Computed values

SbNbN2Cl2 in R3m
functional: SevenNet-0+D3(BJ) (machine-learned potential)
C44: 14.00 GPa
VRH Poisson's ratio: 0.402

GeAsSe in Pnna, no. 52, nanosheet, 1 ML
functional: PBE+D3(BJ)
CBM effective mass: 0.99 m₀

LiBiBa6N2 in P-6m2
functional: PBEsol
atomic volume: 35.0 Å³ per atom

diniobium pentoxide (Nb₂O₅) in Pbam, no. 55
functional: HSE06@PBE
computed band gap: 4.40 eV
experiment: Nb2O5 (phase not stated): band gap 3.49 eV (approximate)

rhombohedral graphite (C) in R-3m, F substituting for C, 1 in 32
functional: rev-vdW-DF2
total magnetic moment per cell: 0.942 μ_B
largest local magnetic moment (spin contribution): 0.104 μ_B

SnSi₂CGe₂ in P3m1, no. 156, Al-on-Sn substitution (Al(Sn)) (4-fold site), 1/6 substitution
functional: PBEsol
remark: doubtful
total magnetic moment per cell: 0.375 μ_B
largest local magnetic moment (spin contribution): 0.043 μ_B

BiIn₇Au₄ in Amm2, no. 38
functional: r²SCAN+rVV10
electronic density of states near the Fermi level (within about 0.4 eV): 0.329 states/eV per atom

HfSSe in P3m1, no. 156, nanosheet, 3-layer slab
functional: PBE+D3(BJ)
harmonic average of the effective mass of holes over crystal directions: 0.211 m₀

sillimanite (Al₂SiO₅), neutral Al vacancy (V(Al)) (4-fold site), 32 atoms per supercell
functional: PBEsol
total magnetic moment per cell: 3 μ_B
largest local magnetic moment (spin contribution): 0.641 μ_B

B1 strontium monosulfide
functional: PBE
⟨ε_∞⟩: 4.651
orientationally averaged refractive index in the long-wavelength limit: 2.157
optical birefringence (extraordinary minus ordinary): 0.000
experiment: electronic permittivity 4.36 (rock-salt), refractive index 2.107 (at 589 nm, tabulated sodium D-line value)

ZnCdAl4Se8 in C2
functional: r2SCAN
remark: doubtful
harmonic average of the effective mass of holes over crystal directions: 0.582 m₀

ordered Ta₀.₇₅Nb₀.₂₅S₂ in P-3m1, no. 164
functional: rVV10
atomic volume: 20.0 Å³ per atom

ordered Na₂AgSb₀.₅As₀.₅ in Amm2, no. 38
functional: LDA
remark: doubtful
harmonic average of the effective mass of holes over crystal directions: 0.309 m₀
max. Γ phonon freq. (computed cell): 250.6 cm⁻¹

ordered NbPSe₀.₇₅S₀.₂₅ in C2, no. 5
functional: PBEsol
atomic volume: 16.7 Å³ per atom

WNbSi₄ in Cmmm, no. 65
functional: r2SCAN
computed band gap: 0.00 eV

HfSnO4 in P21/c
functional: PBEsol
atomic volume: 12.4 Å³ per atom